crystal  symmetry  case  measured  theory  remark  volume [Å³/atom]
PdSi₂  #58  -  -  DFT-PBEsol  -  16
Nb₃TeI₇  #156  -  -  SevenNet-l3i5+D3(BJ) (machine-learned potential)  -  31
Y₃FeIn₅  #189  -  -  DFT (LDA)  not the ground state  22
CoPSe  #14  +2.4% biaxial strain in the (100) plane  -  DFT-HSE06  -  15
Ag4SeF2  I4/mmm  -  -  SevenNet-l3i5+D3(BJ) (machine-learned potential)  -  21
SrCa₃Po₄  #221  -  -  vdW-DF-C09  -  35
IrAlO₄  #109  -  -  vdW-DF-cx  -  10
Sc3RuIr2Al3  P-62m  -3.6% uniaxial strain along [0001]  -  MACE-MPA-0 (machine-learned potential)  -  16
NbWMo2  Fm-3m  -  -  mBEEF  -  16
monoclinic ferrocene (C₁₀H₁₀Fe)  -  at 4 GPa  -  r2SCAN+D3(BJ)  -  7
HfZrPt₂Pd₄  #123  -  -  rev-vdW-DF2  -  16
NbGaO2  R-3m  -  -  DFT-PBEsol  -  12
δ-WN  -  +3% uniaxial strain along [0001]  unstrained WN (P-6m2): volume = 10.23 Å³/atom (diffraction)  DFT-r2SCAN  -  10
Ag₂In₂GaSn₃  #21  +1% biaxial strain in the (100) plane  -  DFT-r2SCAN  -  23
LaCuAg₃Si₂  #38  +3% biaxial strain in the (001) plane  -  PET-OMat-S (machine-learned potential)  -  19
CsPbBr3  Cmcm  -1% uniaxial strain along [100]  unstrained CsPbBr3 (Pnma): volume = 39.66 Å³/atom (293 K, diffraction)  PET-OMat-S (machine-learned potential)  -  41
Sr4AuCu3  Pmm2  -  -  DFT-PBEsol  -  27
W₅Si₃  #140  +0.8% biaxial strain in the (110) plane  -  DFT-r2SCAN  -  14
NpAlGa  #194  -  -  DFT (LDA)  -  17
NbAlCo  #194  -  -  DFT-PBEsol  -  14
CuAl₂PTe₂  #119  -  -  DFT (LDA)  -  24
MgTi₂O₄  #63  +3% biaxial strain in the (001) plane  -  DFT-r2SCAN  -  10
MoPdGe2Si2  R-3m  -  -  DFT-PBEsol  -  17
HgInPb  #12  -  -  WC  -  27